DFT-LDA run on rock-salt NaF (Fm-3m) finished: Poisson's ratio (Hill average) = 0.250, longitudinal speed of sound in a polycrystal = 6.105 km/s, transverse speed of sound in a polycrystal = 3.526 km/s, elastic Debye temperature = 517.5 K; vs expt.: Poisson's ratio = 0.236 (isotropic average of measured elastic constants), longitudinal speed of sound = 5.66 km/s (cubic, single crystal, 298 K), transverse speed of sound = 3.323 km/s (NaCl structure, polycrystal, derived from elastic constants and density, VRH average), Debye temperature = 492 K (NaCl structure, 298 K, from elastic constants)
PET-OMAD-S (machine-learned potential) run on AuCu3-type Sn3Y finished: Poisson's ratio (Hill average) = 0.428, longitudinal speed of sound in a polycrystal = 3.133 km/s, transverse speed of sound in a polycrystal = 1.111 km/s, elastic Debye temperature = 128.4 K; vs expt.: Debye temperature = 210 K (calorimetric)
DFT-LDA run on cubic SrCl2 finished: Poisson's ratio (Hill average) = 0.332, longitudinal speed of sound in a polycrystal = 4.458 km/s, transverse speed of sound in a polycrystal = 2.238 km/s, elastic Debye temperature = 251.7 K; vs expt.: Poisson's ratio = 0.313 (fluorite, single crystal, 300 K, isotropic Hill average from single-crystal elastic constants, ultrasonic pulse), longitudinal speed of sound = 4.152 km/s (fluorite, single crystal, 300 K, isotropic Hill average from single-crystal elastic constants, ultrasonic pulse), transverse speed of sound = 2.168 km/s (fluorite, 300 K, isotropic Hill average from single-crystal constants, pulse ultrasonic elastic constants), Debye temperature = 238.4 K (fluorite, 300 K, from elastic constants, Hill average from single-crystal constants)
DFT-LDA run on rock-salt RbCl finished: Poisson's ratio (Hill average) = 0.306, longitudinal speed of sound in a polycrystal = 3.359 km/s, transverse speed of sound in a polycrystal = 1.776 km/s, elastic Debye temperature = 185.5 K; vs expt.: Poisson's ratio = 0.3 (polycrystal, 298 K), longitudinal speed of sound = 3.056 km/s (rock salt, 295 K, Hill average from single-crystal stiffnesses, ultrasonic pulse), transverse speed of sound = 1.65 km/s (298 K), Debye temperature = 165 K
DFT (PBEsol) run on zinc-blende CdTe (F-43m), -1.2% biaxial strain in the (001) plane finished: Poisson's ratio (Hill average) = 0.354, longitudinal speed of sound in a polycrystal = 3.235 km/s, transverse speed of sound in a polycrystal = 1.537 km/s, elastic Debye temperature = 159.0 K; vs expt.: unstrained CdTe (F-43m): Poisson's ratio = 0.4, longitudinal speed of sound = 3.08 km/s; unstrained CdTe (cubic, F-43m): Debye temperature = 162 K (300 K); unstrained CdTe (zincblende, F-43m): transverse speed of sound = 1.7 km/s (300 K)
DFT (PBEsol) run on B2 ReTi finished: Poisson's ratio (Hill average) = 0.342, longitudinal speed of sound in a polycrystal = 5.263 km/s, transverse speed of sound in a polycrystal = 2.578 km/s, elastic Debye temperature = 352.4 K
DFT (PBEsol) run on Re (Fm-3m) finished: Poisson's ratio (Hill average) = 0.282, longitudinal speed of sound in a polycrystal = 5.575 km/s, transverse speed of sound in a polycrystal = 3.073 km/s, elastic Debye temperature = 417.2 K; vs expt.: Re (P63/mmc): Poisson's ratio = 0.293, longitudinal speed of sound = 5.33 km/s (ultrasonic), transverse speed of sound = 2.89 km/s (ultrasonic); Re (phase not stated): Debye temperature = 416 K (determined at low temperature)
DFT-LDA run on Mo-Ru-Al compound MoRu2Al (Fm-3m, cubic) finished: Poisson's ratio (Hill average) = 0.342, longitudinal speed of sound in a polycrystal = 6.434 km/s, transverse speed of sound in a polycrystal = 3.152 km/s, elastic Debye temperature = 441.5 K